formula & symmetry & system & observed & functional & remark & result \\
\hline
tetragonal NpOSe & P4/nmm & Sb$_\text{Se}$ defect, 1/8 substitution & - & HSE & doubtful & density of electronic states g(E) within roughly 0.4 eV on either side of the Fermi level 0.257 states/eV per atom; electron spin polarization in an energy window around E$_F$ 11.98 % \\
CoPdO3 & R-3 & neutral Co-on-Pd antisite, 40-atom cell, from the pure elements & - & GGA-PBEsol & doubtful & defect formation enthalpy ΔH$_f$ -1.42 eV \\
FeRhNi2 & P4/mmm & Cu substituting for Fe, 25% Cu & - & GGA-PBEsol & - & density of electronic states g(E) within roughly 0.4 eV on either side of the Fermi level 1.203 states/eV per atom; electron spin polarization in an energy window around E$_F$ -9.04 %; total magnetic moment per cell 14.82 Bohr magnetons; maximum local spin moment 2.817 Bohr magnetons \\
trigonal Zn$_3$Hg$_2$MgTe$_6$ & P3m1 & V$_\text{Te}^{0}$ defect (site 5 of 6), supercell of 48 atoms & - & DD-r²SCANH & - & calculated widest gap in the density of states around E$_F$ 0.623 eV; calculated HOMO-LUMO gap 0.623 eV \\
TaCo2Cu & P4/mmm & neutral Cu-on-Co antisite, 32-atom cell, from the pure elements & - & r²SCAN+rVV10 & doubtful: it includes the strain energy of another functional's geometry & defect formation enthalpy ΔH$_f$ 1.08 eV \\
rhombohedral BiMgO$_3$ & R3 & Na$_\text{Mg}$ defect (site 2 of 2), 1/8 substitution & - & HSE & - & calculated HOMO-LUMO gap 1.093 eV; total magnetic moment per cell 1 Bohr magnetons; maximum local spin moment 0.185 Bohr magnetons \\
rhombohedral AlNdH$_6$ (11-20) & R-3m & slab thickness = 6.3 Å & - & HISS & doubtful: this k-mesh is coarse for a metal & ionization potential (IP) 6.48 eV \\
TiCuAgF8 & P3m1 & - & - & rSCAN & - & density of electronic states g(E) within roughly 0.4 eV on either side of the Fermi level 0.153 states/eV per atom; electron spin polarization in an energy window around E$_F$ -61.78 %; maximum local spin moment 0.823 Bohr magnetons \\
monoclinic CrLa$_2$O$_6$ (001) & C2/c & slab thickness = 16.0 Å & bulk CrLa2O6 (C2/c): band gap = 2.39 eV (powder, diffuse reflectance absorption edge) & r²SCAN+rVV10 & - & calculated electronic band gap 2.00 eV \\
CoPS & Pmn21 & (100) surface, 13.4 Å film & - & MACE-MPA-0 (machine-learned potential) & - & surface energy 1.18 J/m² \\
trigonal Ga$_2$Ni$_2$ScLa & P-3m1 & Ga$_\text{Sc}^{0}$ defect, supercell of 24 atoms & - & r²SCAN & - & mean outward relaxation of the nearest neighbours around the defect -0.094 Å; largest displacement of a host atom 0.397 Å \\
MnPd4CuNi3 & Fmm2 & - & - & r²SCAN & - & density of electronic states g(E) within roughly 0.4 eV on either side of the Fermi level 0.730 states/eV per atom; electron spin polarization in an energy window around E$_F$ -56.48 %; maximum local spin moment 3.928 Bohr magnetons; mixing enthalpy with respect to I4/mmm MnPd$_4$Cu$_4$ and I4/mmm MnPd$_4$Ni$_4$ 14.34 meV/atom \\
orthorhombic Al$_4$Ca & Fmmm & - & - & r²SCAN & - & density of electronic states g(E) within roughly 0.4 eV on either side of the Fermi level 0.302 states/eV per atom \\
beta-V$_2$O$_5$ & P2$_1$/m & Ge$_\text{O}$ defect (site 5 of 5), 1/20 substitution & - & PBEsol+DMFT & - & largest persistent d-electron local moment in the paramagnet 1.261 Bohr magnetons; maximum instantaneous local moment of a d shell 1.851 Bohr magnetons \\
rhombohedral SnSb$_2$Te$_4$ & R-3m & Cr$_\text{Sb}$ defect, 1/8 substitution & - & r²SCAN+rVV10 & - & substitution energy E$_{sub}$ -0.40 eV \\
orthorhombic Cu$_2$GeSeTe$_2$ (010) & Imm2 & slab thickness = 12.3 Å & - & rVV10 & doubtful: it includes the strain energy of another functional's geometry & surface energy 0.45 J/m² \\